Task: estimate the HSE06 result for La₂SnTe₄ (space group C2/m).
Answer: computed minimum vertical gap between the valence and conduction bands 1.49 eV, computed E_gap with SO coupling 1.07 eV and computed minimum direct band gap with spin-orbit coupling 1.42 eV

Q: What does HSE06 give for C₆H₁₀N₃O₁₁P₂Tb (space group C2/c) (remark: 4f levels left out)?
A: The computed minimum vertical gap between the valence and conduction bands is 4.94 eV.

Q: What does HSE06 give for magnesium selenide (space group Pm3̄n)?
A: The computed minimum vertical gap between the valence and conduction bands is 3.37 eV and the computed E_gap with SO coupling is 3.33 eV.
In the lab, MgSe (zinc blende, F-43m) shows a band gap of 4.05 eV (300 K).

Q: What does HSE06 give for Cs₂MgF₄ (space group I4/mmm)?
A: The computed minimum vertical gap between the valence and conduction bands is 8.60 eV and the computed E_gap with SO coupling is 8.44 eV.

Q: What does HSE06 give for germanium oxide (space group Pbcn)?
A: The computed minimum vertical gap between the valence and conduction bands is 4.01 eV and the computed E_gap with SO coupling is 4.01 eV.
Measurements on GeO2 (amorphous) find an optical gap of 5.6 eV (absorption edge, fused glass). Measurements on GeO2 (rutile, P42/mnm) find a band gap of 4.68 eV (10 K, optical absorption).

Q: What does HSE06 give for Sr₂GaNbO₆ (space group C2/m)?
A: The computed minimum vertical gap between the valence and conduction bands is 4.96 eV and the computed E_gap with SO coupling is 4.94 eV.
Experiment gives Sr2GaNbO6 (I4/m) a band gap of 3.8 eV (powder, diffuse reflectance).

Q: What does r²SCAN+U give for TlZn₂PuCl₈ (space group R3̄)?
A: The computed minimum vertical gap between the valence and conduction bands is 1.95 eV and the computed E_gap with SO coupling is 1.83 eV.

Task: estimate the HSE06 result for LiTlThS3 (space group Cmcm).
Answer: computed minimum vertical gap between the valence and conduction bands 3.33 eV, computed E_gap with SO coupling 3.02 eV and computed minimum direct band gap with spin-orbit coupling 3.28 eV

Q: What does HSE06 give for FeOsTe₄ (space group P2/m)?
A: The computed minimum vertical gap between the valence and conduction bands is 1.41 eV, the computed E_gap with SO coupling is 0.91 eV and the computed minimum direct band gap with spin-orbit coupling is 1.46 eV.

Task: estimate the HSE06 result for CaNi(CO₃)₂ (space group R3̄).
Answer: computed minimum vertical gap between the valence and conduction bands 5.71 eV

Q: What does r²SCAN+rVV10 give for LaTaS₄ (space group I4₁/amd)?
A: The computed minimum vertical gap between the valence and conduction bands is 2.02 eV and the computed E_gap with SO coupling is 1.95 eV.

Q: What does HSE06 give for YRuF₆ (space group C2/m)?
A: The computed minimum vertical gap between the valence and conduction bands is 2.64 eV.

Task: estimate the GW (G0W0 from r²SCAN) result for BiTa₃O₉ (space group P2₁/m).
Answer: computed minimum vertical gap between the valence and conduction bands 4.60 eV, QP weight at the VBM 0.77, Z(CBM) 0.80, computed E_gap with SO coupling 4.42 eV and computed minimum direct band gap with spin-orbit coupling 4.42 eV

Q: What does HSE06 give for vanadium dioxide fluoride (space group P1)?
A: The computed minimum vertical gap between the valence and conduction bands is 3.18 eV and the computed E_gap with SO coupling is 3.16 eV.

Task: estimate the r2SCAN result for Cs₂Be₃Se₄ (space group Ibam).
Answer: computed minimum vertical gap between the valence and conduction bands 3.21 eV

Q: What does HSE06 give for K₂SrBr₂Cl₂ (space group C2/m)?
A: The computed minimum vertical gap between the valence and conduction bands is 5.73 eV and the computed E_gap with SO coupling is 5.62 eV.

Q: What does r2SCAN give for Cs₃K₃MgF₈ (space group R3̄m)?
A: The computed minimum vertical gap between the valence and conduction bands is 5.44 eV.

Q: What does HSE06 give for dichromium trisulfide (space group R3̄c)?
A: The computed minimum vertical gap between the valence and conduction bands is 1.59 eV.
Experiment gives Cr2S3 (R-3) a band gap of 0.98 eV (powder, UV-Vis absorption).

Q: What does GW (G0W0 from r²SCAN) give for NaCdVO₄ (space group Cmcm)?
A: The computed minimum vertical gap between the valence and conduction bands is 5.41 eV, the QP weight at the VBM is 0.75, the Z(CBM) is 0.76, the computed E_gap with SO coupling is 5.41 eV and the computed minimum direct band gap with spin-orbit coupling is 5.41 eV.

Task: estimate the HSE06 result for Ra3MnNb2O9 (space group P-3m1).
Answer: computed minimum vertical gap between the valence and conduction bands 3.47 eV and computed E_gap with SO coupling 3.35 eV

Task: estimate the HSE06 result for C₁₂H₁₂N₂O₇ (space group P2₁2₁2).
Answer: computed minimum vertical gap between the valence and conduction bands 4.35 eV and computed E_gap with SO coupling 3.92 eV

Task: estimate the GW (G0W0 from r²SCAN) result for Ag3NSeO3 (space group R3c).
Answer: computed minimum vertical gap between the valence and conduction bands 2.25 eV, QP weight at the VBM 0.76, Z(CBM) 0.79, computed E_gap with SO coupling 2.08 eV and computed minimum direct band gap with spin-orbit coupling 2.17 eV

Q: What does HSE06 give for Lu2Co(SO4)2(TeO3)2 (space group P-1)?
A: The computed minimum vertical gap between the valence and conduction bands is 4.74 eV and the computed E_gap with SO coupling is 4.58 eV.

Q: What does HSE06 give for Cs₂YbMgBi₂ (space group P4̄m2)?
A: The computed minimum vertical gap between the valence and conduction bands is 1.22 eV, the computed E_gap with SO coupling is 0.72 eV and the computed minimum direct band gap with spin-orbit coupling is 0.75 eV.

Task: estimate the HSE06 result for K₃(O₂)₂Cl (space group Immm).
Answer: computed minimum vertical gap between the valence and conduction bands 2.32 eV

Q: What does HSE06 give for CsKCuAs (space group P2₁/m)?
A: The computed minimum vertical gap between the valence and conduction bands is 1.44 eV and the computed E_gap with SO coupling is 1.43 eV.

Task: estimate the HSE06 result for Li₃Cd₂AuO₆ (space group C2/m).
Answer: computed minimum vertical gap between the valence and conduction bands 3.35 eV, computed E_gap with SO coupling 3.06 eV and computed minimum direct band gap with spin-orbit coupling 3.40 eV

Task: estimate the HSE06 result for K₂AuTaS₄ (space group Fddd).
Answer: computed minimum vertical gap between the valence and conduction bands 3.13 eV, computed E_gap with SO coupling 3.04 eV and computed minimum direct band gap with spin-orbit coupling 3.08 eV

Q: What does HSE06 give for Rb₃TcCl₇ (space group Cm)?
A: The computed minimum vertical gap between the valence and conduction bands is 3.20 eV.

Q: What does r2SCAN give for YAgSnS3 (space group P21/m)?
A: The computed minimum vertical gap between the valence and conduction bands is 1.55 eV and the computed E_gap with SO coupling is 1.46 eV.

Task: estimate the HSE06 result for La₂TmCuS₅ (space group Cmc2₁) (remark: 4f levels left out).
Answer: computed minimum vertical gap between the valence and conduction bands 0.42 eV

Task: estimate the HSE06 result for FrNaCl₂ (space group P4/nmm).
Answer: computed minimum vertical gap between the valence and conduction bands 5.99 eV, computed E_gap with SO coupling 5.84 eV and computed minimum direct band gap with spin-orbit coupling 5.87 eV